First-principles data

Formula, Space group, System, Method, Average volume per atom [Å³/atom], measured
C14H16Sb2S6, P-1, at 4 gigapascals, PET-OMat-S+D3(BJ) (machine-learned potential), 10.0, -
Li4SiGeS6, P1, -, DFT-PBEsol, 19.5, -
body-centered cubic germanium, Im-3m, -, GFN1-xTB (tight binding), 18.4, "Ge (Fd-3m): volume = 22.64 Å³/atom (298 K, diffraction)"
Ag2Se3, R-3m, -, HSE06+D3(BJ), 19.5, -